Simulation summary

formula, space group, case, method, remark, calculated minimum vertical band gap [eV], measured
Ga₃P₂As, Imm2, under uniaxial strain of +1.2% in the [001] direction, HSE06@PBE, -, 1.771, -
In₂PBr, Pmn2₁, under uniaxial strain of -1.5% in the [100] direction, PBE+D3(BJ), -, 1.056, -
K₃Cl₂Br, P3̄m1, -, SCAN, -, 5.405, -
ordered Ga₀.₇₅Al₀.₂₅Sb, Amm2, under uniaxial strain of +2% in the [010] direction, GLLB-SC, -, 0.602, -
tungsten(IV) oxide, R3m, -, HSEsol, -, 2.170, -
ordered Sn₀.₁₂₅Si₀.₈₇₅, P4̄3m, (001) in-plane biaxial strain of +0.5%, PBE0, -, 1.510, -
Cd₅MgS₅Se, P3m1, -, HSE06@PBE, -, 1.900, -
chalcopyrite copper aluminium disulphide, I4̄2d, under uniaxial strain of -1% in the [100] direction, revPBE+D3(BJ), -, 1.599, "unstrained CuAlS2 (chalcopyrite, I-42d): band gap = 3.5 eV"
TiSiN2O, Cc, +2.4% biaxial strain in the (010) plane, B3LYP, -, 3.958, -
ordered Mg₀.₂Zn₀.₈O, I4̄m2, under uniaxial strain of -0.75% in the [001] direction, DFT-PBEsol, -, 1.041, "Mg0.2Zn0.8O (alloy, Fm-3m): smallest direct gap = 4.73 eV (film, abstract says band gap)"
ordered In₀.₂₅Ga₀.₂₅Al₀.₅N, P4̄2m, -, HSE06@PBE, -, 3.259, -
SbCl3, R-3, at 1 GPa, HSE06@PBE, -, 4.279, -
thortveitite-type dizinc pyrophosphate, -, -, DFT-PBE, -, 4.112, -
SiC, P3m1, at 4.5 GPa, PBE+D3, -, 2.864, "SiC (3C, F-43m) at ambient pressure: smallest direct gap = 5.8 eV (X5v-X1c critical point transition, assigned with band calculation, reflectivity)"
KSnF3, Pm-3m, -, DFT-PBE, -, 1.583, -
aluminium arsenide, -, (001) in-plane biaxial strain of -1%, GW (G0W0 from LDA), -, 2.631, "unstrained AlAs (zinc blende, F-43m): smallest direct gap = 3.03 eV (300 K)"
In2Si2O7, C2/m, +1.5% biaxial strain in the (100) plane, HSE06@PBE, -, 4.812, -
gallium monoarsenide, -, in the GaP lattice, HSEsol, -, 2.041, "unstrained GaAs (sphalerite, F-43m): band gap = 1.43 eV (at Γ)"
Sn₃S₂Se₄, -, "sheet, biaxially strained in plane by -0.8%", PBEsol+SOC, -, 0.794, -
ordered Si₀.₅Ge₀.₂₅Sn₀.₂₅, P3m1, -, DFT-HSE06, -, 0.239, -
ordered NaBr₀.₂₅Cl₀.₇₅, Pm3̄m, -, HSE06@PBE, -, 6.132, -
ordered Sn₀.₁₂₅Si₀.₃₇₅Ge₀.₅, Cm, (100) in-plane biaxial strain of -0.75%, DFT-r2SCAN, doubtful: the gap is so narrow that the bands may be crossed or inverted, 0.107, -
beta-trisilicon tetranitride, P6₃/m, (101̄0) in-plane biaxial strain of +0.5%, DFT-PBEsol, -, 4.286, "unstrained Si3N4 (cubic spinel, Fd-3m): band gap = 4.8 eV (powder, soft X-ray absorption and emission spectroscopy)"
AlB7N8, Amm2, -, PBE0@PBE, -, 5.186, -